DFT results

[r2SCAN meta-GGA] CaCuP (space group P6₃/mmc): volume = 18.3 Å³ per atom
[r2SCAN meta-GGA] MgRh₃ (space group Imm2): volume = 14.1 Å³ per atom
[r²SCAN+rVV10] InSe₃Si (space group R3̄), orbitals: In Se Si: calculated band gap of a free layer = 1.95 eV
[r2SCAN meta-GGA] B2 iron rhodium (space group Pm3̄m): volume that the moments add = 10.00 %, magnetic deformation = 1.89 %
[r²SCAN+U] AgCrF₄ (space group P2₁/c): density = 4.96 g/cm³, energy above competing phases = 17 meV/atom
[mBJ] CsTlO2 (space group R-3m): calculated excess of the least direct gap over the band gap in mBJ = 0.18 eV
[r2SCAN meta-GGA] olivine-type Mg₂S₄Sn: calculated band gap = 2.67 eV [experiment: band gap 2.05 eV (orthorhombic, approximate)]
[r2SCAN meta-GGA] HfTi2Nb5P (space group Cmcm), no spin: density = 8.14 g/cm³, cohesive energy = 6.08 eV/atom, states at Fermi level = 1.152 per eV per atom
[r²SCAN+rVV10] BrCs₂I₅Pd (space group Fmm2): volume = 39.0 Å³ per atom
[r2SCAN meta-GGA] CsHSO3 (space group R3m): electronic permittivity by r2SCAN = 2.40
[r2SCAN meta-GGA] CMn₃Pt (space group Pm3̄m): density = 9.69 g/cm³, cohesive energy = 4.94 eV/atom, states at Fermi level = 0.38 per eV per atom
[r2SCAN meta-GGA] Li₂MgPb (space group F4̄3m): volume = 20.2 Å³ per atom [experiment: Li2MgPb (Fm-3m): volume 19.49 Å³/atom (diffraction)]